[r2SCAN] MgZn2-type KPb₂: volume = 35 Å³ per atom; vs observed: volume = 34.44 Å³/atom (diffraction)
[r2SCAN] orthorhombic NaBaVO₄ (space group Cmcm): volume = 17 Å³ per atom
[r²SCAN+rVV10 shifted to the HSE06 gap] rhombohedral Na₃La₃SnS₈ (space group R-3m): refractive index at long wavelengths = 2.28, electronic permittivity = 5.18, refractive index at 589 nm = 2.44, birefringence at long wavelengths = 0.157, birefringence at 589 nm = 0.219, onset of direct absorption at 1 per μm = 1.91 eV
[r2SCAN] Rb3NdTm2O6 (space group C2/m): electron mass (at 18° from the normal to the bc plane) = 0.60 m_e, electron mass (along b) = 0.61 m_e, electron mass (at 18° from c) = 0.67 m_e
[r2SCAN] Ba2PdCuAl6 (space group R-3m): resistivity times mean free path along worst axis = 31.2 ×10⁻¹⁶ Ω m²
[r²SCAN shifted to the HSE06 gap] orthorhombic TlTm₂CuS₄ (space group Cmcm): refractive index at long wavelengths = 2.57, electronic permittivity = 6.61, refractive index at 589 nm = 2.75, birefringence at long wavelengths = 0.050, birefringence at 589 nm = 0.066, onset of direct absorption at 1 per μm = 2.33 eV
[r²SCAN+rVV10] zinc-blende InSb (space group F-43m): bulk over shear modulus = 2.04, longitudinal sound speed = 3.65 km/s, transverse sound speed = 1.99 km/s, mean sound speed = 2.22 km/s, Debye temperature = 203 K, minimum lattice thermal conductivity = 0.40 W/(m K); vs observed: longitudinal speed of sound = 3.66 km/s (298 K), transverse speed of sound = 1.91 km/s (293 K), Debye temperature = 200 K (calorimetric, limit at 0 K)
[r2SCAN] MgTiPd2Bi2 (space group I-42d): mean Bader charge (Mg) = 1.60 e, mean Bader charge (Ti) = 1.44 e, mean Bader charge (Pd) = -1.21 e, mean Bader charge (Bi) = -0.31 e